## LiCuSc2S4 [P2/m]
DFT (r2SCAN) results
volume: 17.3 Å³ per atom

## YC2O4Cl3 [C2/m]
r²SCAN+rVV10 results
volume: 20.6 Å³ per atom

## RbNbN2 [I-42d]
DFT (PBE) results
volume: 20.1 Å³ per atom

## Pd3Pt3Sn2Si [P-62m], NSP calculation
DFT (r2SCAN) results
volume: 16.3 Å³ per atom

## sodium hexafluoroscandate (Na3ScF6) [R3]
DFT (r2SCAN) results
volume: 13.4 Å³ per atom
measured: Na3ScF6 (P21/c): volume = 13.20 Å³/atom (diffraction)

## RuIrVO6 [P42nm]
DFT (r2SCAN) results
volume: 10.3 Å³ per atom

## Tm2In [Cmmm]
DFT (r2SCAN) results
volume: 26.9 Å³ per atom
measured: Tm2In (P63/mmc): volume = 26.58 Å³/atom (diffraction)

## K2Hg3Ge2Te8 [C2]
r²SCAN+rVV10 results
volume: 35.5 Å³ per atom